Simulation summary

Calculations on trigonal Fe$_{5}$Ge$_{6}$Te$_{6}$ in P$\bar{3}$m1 (j: 1.15, double counting: fixed, bands: r2scan, kelvin: 600) with r2SCAN+DMFT at 600 K with J = 1.15 eV and a fixed double counting yield a relative change in resistivity for a tenfold reduction in the assumed scattering rate of 37 %, a DMFT power factor in the paramagnetic state at 600 K of 0.8 μW/(cm K²) and a paramagnetic DMFT electronic thermal conductivity at 600 K of 4.0 W/(m K).

With r2SCAN+rVV10, we obtain for a (40$\bar{1}$)-oriented surface of monoclinic niobium disulfide (NbS$_{2}$) in C2/m a γ$_{surf}$ of 0.33 J/m^2.

Calculations on orthorhombic Ba$_{2}$ThTe$_{4}$ in Pbam (temperature: 300) with r2SCAN+rVV10 yield a lattice thermal conductivity along the c axis at room temperature (BTE, r2SCAN) of 2.41 W/(m K).

Calculations on rhombohedral Sc$_{2}$Mg$_{12}$N$_{3}$ in R$\bar{3}$m (spin-orbit: if heavy) with r2SCAN meta-GGA yield an electrical resistivity of a square nanowire 8 nm wide at room temperature (r2SCAN, with any SOC correction) of 15.0 μΩ cm.

With Boltzmann equation in r2SCAN, we obtain for TlAl3Te5 in R32 (temperature: 300) an average lattice thermal conductivity at room temperature from the Boltzmann transport equation with r2SCAN of 0.51 W/(m K), a minimum over directions of the lattice thermal conductivity κ$_{l}$ at room temperature from r2SCAN Boltzmann transport of 0.42 W/(m K), a ratio of κ$_{L}$ in the most conductive direction to that in the least conductive at room temperature (Boltzmann transport, r²SCAN) of 1.63, a mean relative phonon linewidth at room temperature (r2SCAN) of 1.8 % and an off-diagonal share of κ$_{lat}$ at room temperature with the r2SCAN meta-GGA of 24 %.

With r2SCAN, Reuss's bound at 300 K, we obtain for YB4 in P4/mbm a Reuss bulk modulus K$_{R}$ at room temperature (r2SCAN) of 175.7 GPa. When it is measured, the bulk modulus is 185 GPa (powder, high-pressure X-ray diffraction).

With Boltzmann equation in PET-MAD, on a structure that the potential relaxed and DFT didn't, we obtain for triclinic Zn$_{2}$PdV$_{2}$O$_{8}$ in P$\bar{1}$ (temperature: 300) a MLIP-BTE fraction of phonon thermal conductivity arising from intermode tunneling at room temperature of 4.89 %, a four-phonon scattering rate normalized to the total rate for heat-carrying phonons at room temperature (BTE with MLP force constants) of 7.8 %, a phonon mean free path at which the normalized cumulative κ$_{L}$ reaches 0.5 (BTE with an MLFF, T = 300 K) of 37.5 nm, an aa component of the lattice thermal conductivity tensor at room temperature (phonon Boltzmann equation, ML interatomic potential) of 7.07 W/(m K), a BTE-calculated LTC along the b axis at room temperature using a machine-learning force field (MLFF) of 5.66 W/(m K) and a phonon thermal conductivity along the c axis at room temperature from the BTE with an ML potential of 4.60 W/(m K).

With r2SCAN meta-GGA, we obtain for cubic HfO2 in Fm-3m an electron DOS mass of 1.88 mₑ, a valence-band DOS effective mass of 2.80 mₑ, a smallest vertical gap to the next band up among states near the conduction band edge of 1.55 eV, an effective electron mass m$_{n}$* in the direction of lowest mass of 0.91 mₑ, a maximum directional electron effective mass of 0.91 mₑ and a splitting between the spin-up and spin-down conduction band minima of 0.00 eV.

Calculations on tetragonal ZnAl$_{2}$SiN$_{4}$ in I$\bar{4}$2m (temperature: 300, mass of: Zn, mass: 27.0) with Boltzmann equation in r2SCAN, with Zn's mass set to 27 yield a wave-like tunneling fraction of the lattice thermal conductivity at room temperature from the Boltzmann transport equation in r2SCAN with the mass of one element altered of 0.18 %, a 4-phonon to total scattering rate ratio τ$_{4ph}$⁻¹/τ$_{tot}$⁻¹ for heat-carrying modes with one element's mass rescaled (phonon BTE, r2SCAN, 300 K) of 2.2 %, a phonon mean free path at 50% cumulative lattice thermal conductivity at room temperature (BTE, r2SCAN, one element's mass changed) of 249.2 nm, a κ$_{ph}$,a (300 K, r2SCAN BTE, modified mass for one atomic species) of 113.04 W/(m K), a b-axis lattice thermal conductivity at room temperature (BTE, r2SCAN) with the atomic mass of one element changed of 113.04 W/(m K) and a c-axis lattice thermal conductivity at room temperature from the Boltzmann transport equation in r2SCAN with the atomic mass of one element altered of 120.09 W/(m K).

With at 0 K, r2SCAN+rVV10, we obtain for TiP2O6S in Fdd2 a largest clamped electro-optic coefficient of 34.88 pm/V, a largest product of refractive index cubed and clamped Pockels coefficient of 413.6 pm/V and a maximum clamped electro-optic figure of merit n³r/ε (ε along the field) of 36.32 pm/V.

Calculations on Pt3S4 in Fmmm with r2SCAN+rVV10 yield a bulk modulus K of 37 GPa.

With r2SCAN meta-GGA, we obtain for cubic LiCa$_{2}$Al in Fm$\bar{3}$m a r2SCAN electron-phonon resistivity at room temperature in the lowest-resistivity direction, including any SOC correction of 55.59 μΩ cm and a phonon-limited mass resistivity at room temperature of 95.5 μΩ cm g/cm³.

Calculations on CaAg2Si2 in Pmma with r2SCAN meta-GGA yield an elastic shear modulus of 34 GPa and a Young's modulus (Y) of 89 GPa.

Calculations on rhombohedral MgSb$_{2}$Te$_{4}$ in R$\bar{3}$m (temperature: 300, bands: hse06, carriers: electrons, doping: 19) with phonons at Γ and the response to a field (r2SCAN+D4) yield a static dielectric constant used in AMSET of 59.8 and an effective polar phonon energy of 20 meV.

With r2SCAN+U, we obtain for monoclinic Ca$_{2}$AgNi$_{2}$V$_{2}$O$_{8}$(AsO$_{4}$) in P2$_{1}$/c a ρ$_{calc}$ of 4.51 g/cm3 and an E$_{compound}$ − E$_{competing}$ phases of 25 meV per atom.

With r2SCAN meta-GGA, we obtain for cubic Co$_{4}$Zn$_{9}$ in I$\bar{4}$3m a bulk modulus K of 117 GPa.

With r2SCAN meta-GGA, we obtain for rhombohedral MgSc(CN$_{2}$)N in R3m (temperature: 300) a largest principal value of the r2SCAN BTE lattice thermal conductivity tensor at room temperature of 16.04 W/(m K), a mean κ$_{lat}$ at room temperature with no phonon–isotope scattering (r2SCAN phonon BTE) of 14.47 W/(m K), a proportion of heat-carrying phonon scattering due to four-phonon interactions in an r2SCAN BTE calculation at room temperature of 22.1 %, a κ-weighted median phonon MFP (r2SCAN, BTE, 300 K) of 19.0 nm, a κ$_{lat}$ along the a axis at room temperature from the phonon Boltzmann equation in r2SCAN of 16.04 W/(m K) and a κ$_{lat}$,b (300 K, BTE, r2SCAN) of 16.04 W/(m K).

Calculations on monoclinic antimony triselenide (Sb$_{2}$Se$_{3}$) in P2$_{1}$/m (temperature: 600, bands: hse06, carriers: electrons, doping: 19) with strained cells' stresses (r2SCAN+rVV10) yield a longitudinal modulus used as AMSET input of 48 GPa.

With r2SCAN meta-GGA, we obtain for trigonal Li$_{4}$Lu$_{2}$HfPt$_{9}$Be$_{38}$ in P3m1 a ρ$_{calc}$ of 8.11 g/cm3, a cohesive energy E$_{c}$ of 4.49 eV per atom and a N(E$_{F}$) of 0.084 per eV per atom.

Calculations on hexagonal LuNb$_{3}$O$_{6}$ in P6$_{3}$/mcm with r2SCANh yield a net spin moment of 0.00 μB per atom.

Calculations on rocksalt titanium carbide with Meep, on r2SCAN yield a polarization extinction ratio (PER) of the wire grid at 365 nm of 31.8 dB and a wire-grid transmittance T at λ = 365 nm of 65 %.

With r2SCAN meta-GGA, we obtain for the orthorhombic Zr$_{2}$NbAl(110) surface in Cmcm a γ$_{surf}$ of 1.79 J/m^2.

With r2SCAN with the coupling to phonons, we obtain for trigonal MgAl$_{2}$B$_{2}$ in P$\bar{3}$m1 (spin-orbit: if heavy) an electronic heat capacity coefficient calculated with r2SCAN, after any correction for spin-orbit interaction of 8.23 mJ/(mol K²).

With r2SCAN meta-GGA, we obtain for rhombohedral Sr$_{5}$Sm$_{2}$Rh in R$\bar{3}$m a width of the photon-energy range with indefinite permittivity of 0.00 eV, a C* of 7, a CIELAB L* of 77, a CIELAB a* of -2, a color coordinate b* of 7 and a smallest principal plasma frequency ħω_p of 1.77 eV.